Simulation summary

Hf4Pd [I4/mmm], niobium substitutional on hafnium (13-fold site), 1 in every 20 substituted; r2SCAN; ΔE_sub: 0.59 eV
CaGe2 [P-3m1], neutral vacant germanium site (site 3 of 4), 36-site supercell, μ_Ge at the Ge-rich limit; r²SCAN+SOC (remark: doubtful: it includes the strain energy of another functional's geometry); defect formation enthalpy ΔHf: 2.30 eV
BiC3Ti4 [P63/mmc], nitrogen substitutional on carbon (site 1 of 2), x_N = 16.7%; r2SCAN; DOS within ~0.4 eV of EF: 0.497 states/eV per atom
Cu3Pt12W [P4/mmm]; AM05; DOS within ~0.4 eV of EF: 0.849 states/eV per atom
CsIO3 [Pmn21]; HSE06; theoretical largest Eg near the Fermi energy: 4.475 eV; theoretical E_gap (HOMO-LUMO): 4.475 eV [experiment: CsIO3 (R3m): band gap 4.2 eV (powder)]
AgPd2Sr2 [P4/mbm]; PBEsol (remark: without LO-TO splitting); top zone-centre optical mode: 168 cm-1
C4MoSi3(010) surface [Cm], slab thickness = 7.7 Å; HSE06; theoretical energy gap: 0.00 eV
LaAu3Al3 [Pmmn], (010) surface, 10.6 Å film; HSE06 (remark: doubtful: it includes the strain energy of another functional's geometry); specific surface energy: 1.35 J/m²
Se10Sn4Ti [P-3m1]; optPBE-vdW; ΔEf: -0.48 eV atom⁻¹
Al2OS5Si2 [Cm]; PBEsol; static dielectric constant ε0: 11.7
BaV2MoO8 [C2/m]; PBEsol; theoretical energy gap: 0.00 eV
scheelite-type SrMoO4 [I41/a], Cd substituting for Mo, 1 in 4; HLE17; net μ_spin per cell: 4 μB; maximum local spin moment: 0.775 μB
Ga2InTe3 [C2/m], sheet, 2L; vdW-DF-cx; IP: 4.94 eV
NbTe6Ti2 [C2/m]; r²SCAN+D3(BJ); ΔEf: -0.70 eV atom⁻¹
CaF6InV [P312], neutral interstitial hydrogen atom, calculated in a cell of 27 atoms; HSE06 (remark: doubtful); theoretical largest Eg near the Fermi energy: 1.746 eV
AgBaGaGe2(100) surface [I-4m2], slab thickness = 4.6 Å; LDA; specific surface energy: 0.92 J/m²
Ag2HPS4 [P1], Ge substituting for P, 1 in 4; r2SCAN; cell parameter a: 5.609 Å; cell length b: 5.585 Å; c-axis length: 6.383 Å; average distance from the dopant site to its 4 nearest neighbors: 2.229 Å; volumetric strain based on volume per atom: 1.569 %
F6OsRb2 [Fm-3m], neutral vacant fluorine site, calculated in a cell of 36 atoms; PBEsol; DOS within ~0.4 eV of EF: 0.462 states/eV per atom; degree of spin polarisation around EF: -99.51 %; net μ_spin per cell: 9 μB; maximum local spin moment: 1.597 μB
Co4Ni8Y [C2/m], neutral vacant cobalt site, 26-atom supercell, referenced to the pure elements; r2SCAN (remark: doubtful: it includes the strain energy of another functional's geometry); defect formation enthalpy ΔHf: 1.09 eV
Au6CrPd2 [C2/m]; PBEsol (remark: not the ground state); lowest Γ-point phonon frequency excluding acoustic modes (imaginary reported as negative): 78.85 cm-1
Al5As3P2(100) surface [C2], slab thickness = 17.7 Å; r²SCAN+D4; E_vac − E_CBM: 4.52 eV
TiSi5C6 [R3]; MN15; theoretical largest Eg near the Fermi energy: 4.286 eV; theoretical E_gap (HOMO-LUMO): 4.286 eV
CmAs(001) surface [Fm-3m], slab thickness = 8.7 Å; HSE06 (remark: doubtful: it includes the strain energy of another functional's geometry); specific surface energy: 0.65 J/m²
Co2PtSi2(100) surface [P4/mbm], slab thickness = 13.2 Å; LDA (remark: doubtful: a missing or small moment may come from starting with too little spin, or none); electron work function: 4.98 eV